Calculated properties

Task: estimate the GGA-PBEsol result for Zr3CdC (Pm-3m).
Answer: total magnetic moment per atom 0.00 μB per atom

Task: estimate the HSE06+D3 result for I-copper tungsten sulfide.
Answer: total magnetic moment per atom 0.00 μB per atom

Q: What does r²SCAN give for AlBa₂KTe₄ (I-42m)?
A: The mean atomic volume is 36.8 Å3/atom.

Q: What does r²SCAN give for Sn₂Zn₁₉PbS₁₉ (P3m1) (wavelength: 555, thickness: 200)?
A: The minimum plasma energy over polarizations is 0.00 eV, the ωp,mid/ωp,max (principal values) is 1, the reflectance at 555 nm is 19 %, the Q_LSP (−ε′/ε″) at 555 nm is 0.00, the L* colour parameter is 51 and the red–green coordinate a* is 4.

Task: estimate the r²SCANh result for SnHgP₂Se₆ (P-1).
Answer: calculated smallest direct gap 2.15 eV and density 5.13 g/cm^3

Task: estimate the r²SCAN, from the optical spectrum result for PdNiCa₃ (C2/m).
Answer: ħω_p (Drude) 2.84 eV

Task: estimate the r²SCAN+rVV10 result for Rb₂Ge₂Se₅ (C2/c) (temperature: 200).
Answer: r2SCAN BTE lattice thermal conductivity along c at 200 K 0.35 W/m-K

Task: estimate the HSE result for PtLi₈O₆ (R-3).
Answer: calculated smallest direct gap 4.02 eV

Experiment gives KAuO2 (Pmmm) a density of 7.06 g/cm³ (X-ray powder diffraction).
Q: What does HSE give for KAuO₂ (potassium aurate) (Cmcm)?
A: The calculated smallest direct gap is 3.85 eV, the calculated Eg (with SOC) is 3.36 eV, the density is 5.65 g/cm^3 and the E_hull (compound itself excluded from the hull) is -120 meV/atom.

Q: What does r²SCAN give for LiLaBi2 (P4/nmm)?
A: The electron-phonon resistivity at 300 K is 36.0 micro-ohm cm.

Q: What does r²SCAN give for Li₃BrF₂ (I4/mmm)?
A: The total magnetic moment per atom is 0.00 μB per atom.

Task: estimate the derived from HSE06 and from r²SCAN's bands with HSE06's correction to the gap (with spin-orbit coupling) result for AgLiS (F-43m) (temperature: 300, carriers: holes, doping: 19).
Answer: calculated Eg (with SOC) 1.49 eV

Q: What does r²SCAN+rVV10 give for pyrite-type osmium ditelluride?
A: The formation energy per atom is -0.15 eV atom⁻¹.

Task: estimate the r²SCAN result for MgIn₂Te₄ (magnesium indium telluride) (I-4).
Answer: high-frequency relative permittivity 7.54

Task: estimate the GGA-PBEsol result for AlTi₃B₄ (P-6m2).
Answer: electron-phonon resistivity at 300 K 15.3 micro-ohm cm

Task: estimate the HSE result for Cs2SnCl4 (I4/mmm).
Answer: calculated smallest direct gap 1.97 eV

Q: What does r²SCAN give for PtMo₂Mg (F-43m)?
A: The total magnetic moment per atom is 0.00 μB per atom.

Task: estimate the r²SCAN result for Pt₂Ca₂Li (Immm).
Answer: total magnetic moment per atom 0.00 μB per atom

Task: estimate the r²SCAN result for PbZn₂As₂ (P-3m1).
Answer: formation energy per atom -0.20 eV atom⁻¹

Task: estimate the r²SCAN result for ZnHf₂B₂ (P-6m2).
Answer: calculated E_gap 0.00 eV

Q: What does r²SCAN give for HfO₅Cl₂ (C222)?
A: The total magnetic moment per atom is 0.00 μB per atom.

Q: What does r²SCAN give for Ag₂LiCs₃Te₃ (P3m1)?
A: The ε_elec from r2SCAN is 5.49.

Experiment gives LiF (Fm-3m) a formation enthalpy of -616.9 kJ/mol (298 K, NIST-JANAF thermochemical tables).
Task: estimate the r²SCAN result for wurtzite lithium fluoride (P6₃mc).
Answer: formation energy per atom -3.14 eV atom⁻¹

Task: estimate the r²SCAN+rVV10 result for Fe₂SrP₂ (I4/mmm).
Answer: total magnetic moment per atom 0.00 μB per atom